DFT results

r2SCAN with the RPA's correction predicts that a neutral missing C atom (v$_\text{C}$) in Ta$_{2}$NbC$_{2}$ [C2/c] has an energy of a vacancy of the most electronegative element with the RPA's correction of 2.35 eV.

r²SCAN predicts that the (0001) surface of Li7In2 [P-3m1] has a surface energy of 0.56 J/m2.

r²SCAN gives Ti$_{40}$Si$_{32}$B [P2] (no spin) a formation energy of -0.79 eV/atom.

r2SCAN, averaged at 300 K, over all directions gives Cu$_{2}$AlBSe$_{4}$ [I$\bar{4}$] a mean hole mass of 0.88 mₑ.

HSE gives thallous nitrate-III [Pnma] a calculated band gap of 4.55 eV.

HSE gives Cu$_{2}$GeO$_{3}$ [Cc] a calculated band gap of 1.55 eV.

r²SCAN gives MnRh$_{5}$ [Cmmm] a largest atomic moment of 3.68 μB, a magnetisation of 0.28 T, a size of the spin polarisation at Fermi level of 25 % and a lead of parallel spins over the best other order of 40 meV per magnetic atom.

r2SCAN+rVV10 predicts that a (112)-oriented Ag$_{2}$PbSe$_{3}$ surface [Cc] (remark: perhaps lowered by a distortion) has a surface energy of 0.36 J/m2.

r²SCAN predicts that CaMgZn [Amm2] has a mean energy of a set of vacancies of 0.88 eV.

r2SCAN+rVV10 predicts that CsAgS3 [C2/c] has a formation energy of -0.55 eV/atom.

r²SCAN gives a (001)-oriented CuAu-ordered silver indium diselenide surface an ionization energy of 5.31 eV.

r2SCAN+rVV10 gives PdHf6Mo11O48 [Cm] a formation energy of -2.39 eV/atom.

r2SCAN+rVV10 predicts that a (010)-oriented HgGa$_{4}$Sb$_{4}$Te surface [Cm] has a surface energy of 0.59 J/m2.

r2SCAN+U gives Ca$_{16}$SnV$_{15}$O$_{48}$ [P$\bar{1}$] a volume of 10.9 Å³/atom.

r²SCAN gives Ca$_{2}$MgAsN [P2$_{1}$/m] a bulk modulus of 56 GPa.

r²SCAN predicts that NiFe$_{2}$Se$_{4}$ [C2/m] has a formation energy of -0.31 eV/atom.

HSE gives Mg$_{2}$GaPN$_{4}$ [Pmn2$_{1}$] a net magnetic moment of 0.00 μB/atom.

r2SCAN+rVV10 gives a (101)-oriented Zn$_{3}$TeS$_{2}$ surface [Cc] a surface energy of 0.55 J/m2.

r2SCAN+U predicts that Mg$_{11}$Mn$_{2}$O$_{13}$ [Immm] has a calculated band gap of 3.31 eV.

r2SCAN, against HSE06's band edges gives Mg on Al's site in InAlN2 [Pmc21] a defect's acceptor level, above the valence-band top of 0.44 eV and a defect's deepest level, from the nearer band edge of 0.44 eV.

r²SCAN gives a (011)-oriented WNi$_{6}$Zn surface [Cmmm] a surface energy of 2.29 J/m2.

r2SCAN+rVV10 predicts that fluorite-type strontium chloride has a calculated band gap of 5.87 eV. When SrCl2 (Fm-3m) is measured, the band gap is 7.5 eV (Cl K and L2).

G₀W₀@r2SCAN (with r2SCAN's spin-orbit coupling added) gives SrSnGeO5 [C2/c] a calculated least direct gap by G0W0 with spin-orbit coupling of 5.17 eV and a calculated excess of the least direct gap over the band gap by G0W0 with spin-orbit coupling of 0.04 eV.

r²SCAN gives a neutral missing C atom (v$_\text{C}$) in HfNb$_{2}$C$_{2}$ [Immm] (C-rich) a formation energy of 2.60 eV.